DFT results

| Formula | Space group | System | Functional | Remark | Result | observed |
|---|---|---|---|---|---|---|
| TaVIr2O8 | Immm | - | PBEsol+SOC | - | density of electronic states g(E) within roughly 0.4 eV on either side of the Fermi level 0.427 states/eV per atom; maximum local spin moment 1.070 μB; largest orbital moment magnitude on any atom 0.018 μB | - |
| LuPdSi | P63/mmc | - | r2SCAN | - | ρ 9.406 g/cm3; mean nearest-neighbour distance 2.643 Å; a-axis length 4.259 Å; length of lattice vector c 6.956 Å; average Lu-site bond length (12 nearest neighbors) 3.012 Å | - |
| Cs3KAu4 | Pm-3m, No. 221 | - | PET-MAD-S 1.6 (machine-learned potential) | - | longitudinal sound speed in the polycrystalline material 1.855 km s⁻¹; isotropic aggregate VS 1.065 km s⁻¹; θD^el 99.69 K | - |
| Lu3GaInN5 | Imm2, No. 44 | - | PET-OMat-S+D3(BJ) (machine-learned potential) | - | formation enthalpy -1.22 eV per atom | - |
| Y2SiS | R-3m, No. 166 | - | PET-OMAD-S (machine-learned potential) | - | formation enthalpy -1.47 eV per atom | - |
| CaCuGe | P63/mmc, No. 194 | - | LDA | doubtful: it relaxed to a cell whose proportions differ from the given one's by over 8% | atomic volume 19.5 Å³ per atom | CaCuGe (Pna21): volume 19.46 Å³/atom (diffraction) |
| Mo3Ag | Immm, No. 71 | - | HSE06 | - | density of electronic states g(E) within roughly 0.2 eV on either side of the Fermi level 0.639 states/eV per atom; Fermi-surface average of vF 4.842 10⁵ m/s | - |
| dehydroxylated pyrophyllite (Al2Si4O11) | - | under uniaxial strain of +1.5% in the [010] direction | SevenNet-l3i5+D3(BJ) (machine-learned potential) | without LO-TO splitting | highest optical phonon frequency at Γ 1095 cm⁻¹ | - |
| AlB4P4Sb | Imm2, No. 44 | - | PBEsol | without LO-TO splitting | highest optical phonon frequency at Γ 718 cm⁻¹ | - |
| Au3Ag4 | Immm, No. 71 | uniaxial strain ∥ [010]: +3.6%, transverse dimensions constant | PBEsol | without LO-TO splitting | highest optical phonon frequency at Γ 144 cm⁻¹ | - |
| Rb2CaMgBi2 | P-4m2 | - | PBEsol | doubtful | static dielectric constant κ 13.2 | - |
| Al6PAs5 | P-4m2, No. 115 | - | HSE06 | - | theoretical direct band gap 2.122 eV | - |
| barium monoxide | P63/m, No. 176 | - | HSE06 | - | theoretical energy band gap 2.44 eV | BaO (rocksalt, Fm-3m): band gap 4.0 eV |
| In3GaN3Sb | R3m, No. 160 | - | MACE-MPA-0 (machine-learned potential) | - | C44 24.79 GPa; ν (Hill average) 0.348; longitudinal sound speed in the polycrystalline material 4.145 km s⁻¹; isotropic aggregate VS 2.003 km s⁻¹; θD^el 252.5 K | - |
| In2Al2AsBi3 | P-4m2, No. 115 | - | LDA | - | C44 25.76 GPa; ν (Hill average) 0.319; longitudinal sound speed in the polycrystalline material 3.357 km s⁻¹; isotropic aggregate VS 1.732 km s⁻¹; θD^el 183.7 K | - |
| Ta3Nb3Pt2 | R32, No. 155 | - | PBEsol | - | C44 124.5 GPa; ν (Hill average) 0.317; longitudinal sound speed in the polycrystalline material 4.934 km s⁻¹; isotropic aggregate VS 2.555 km s⁻¹; θD^el 331.7 K | - |
| BaSr3Cd4In4 | Pm, No. 6 | - | PBEsol | - | density of electronic states g(E) within roughly 0.4 eV on either side of the Fermi level 0.532 states/eV per atom; GH 23.09 GPa; Young's modulus (Voigt–Reuss–Hill average) 57.85 GPa; ν (Hill average) 0.253; longitudinal sound speed in the polycrystalline material 3.338 km s⁻¹; isotropic aggregate VS 1.919 km s⁻¹ | - |
| Zr6Ag3AlIn2 | Cmmm | - | PET-MAD-S 1.6 (machine-learned potential) | - | isotropic aggregate VS 1.952 km s⁻¹; θD^el 239.8 K | - |
| Sc2Co4BCSi2 | Amm2, No. 38 | - | MACE-MPA-0 (machine-learned potential) | - | bulk elastic modulus 144 GPa | - |
| Co7Cu | Fm-3m, No. 225 | - | HSE06 | without LO-TO splitting | highest optical phonon frequency at Γ 278 cm⁻¹ | - |
| La4PAsSb2 | P2/m, No. 10 | under uniaxial strain of -0.5% in the [001] direction | PET-OMat-S (machine-learned potential) | without LO-TO splitting | highest optical phonon frequency at Γ 200 cm⁻¹ | - |
| HfTa2Mo | P4/mmm, No. 123 | - | PET-MAD-S 1.6 (machine-learned potential) | - | wavenumber of the lowest-lying optical phonon at the Brillouin zone centre (negative if imaginary) 103.4 cm⁻¹ | - |
| RbCu3Se2 | P-3m1, No. 164 | - | PBEsol | - | atomic volume 26.3 Å³ per atom | - |
| TiGeO4 | P2/c, No. 13 | - | PBEsol | - | atomic volume 9.7 Å³ per atom | - |